Calculated properties

[GFN1-xTB (tight binding)] hexagonal BN: atomic volume = 9.3 Å3/atom; vs lab value: volume = 9.04 Å³/atom (diffraction)
[PET-MAD-S 1.6 (machine-learned potential)] TaMo4 in P-1: atomic volume = 16.2 Å3/atom
[MACE-MPA-0 (machine-learned potential)] GaCu2Ca3 in P4/mmm: atomic volume = 23.3 Å3/atom
[PBEsol] GaIrO4 in I41md: atomic volume = 10.3 Å3/atom
[PBEsol] Y3LuGa4 in Cm: atomic volume = 22.7 Å3/atom
[HSE06] Al2VTi5C4 in P-3m1: atomic volume = 12.2 Å3/atom
[r²SCAN] AlKS2 in C2: atomic volume = 30.3 Å3/atom
[SOGGA] Bi4Ga4CdTe in R3m: atomic volume = 31.8 Å3/atom
[PBEsol] BiMgS2I in C2/m: atomic volume = 24.9 Å3/atom
[PET-MAD-S 1.6 (machine-learned potential)] CdSiP2 in Pna21: atomic volume = 21.3 Å3/atom
[vdW-DF2] ZnHgMg2S4 in I-42m: atomic volume = 24.4 Å3/atom
[PET-MAD-S 1.6 (machine-learned potential)] In2Mg2O5 in R3m, under uniaxial strain of +3% in the [0001] direction: atomic volume = 13.2 Å3/atom
[HSE06] V2SiMoC4 in P3m1: atomic volume = 11.3 Å3/atom
[PET-OMat-S (machine-learned potential)] MgCN2 in P63/mmc: atomic volume = 11.2 Å3/atom
[r²SCAN] VNbMg4As6 in Cm: atomic volume = 23.4 Å3/atom
[PET-MAD-S 1.6 (machine-learned potential)] Cu3PS4 in P-43m: atomic volume = 17.2 Å3/atom; vs lab value: Cu3PS4 (Pmn21): volume = 17.52 Å³/atom (diffraction)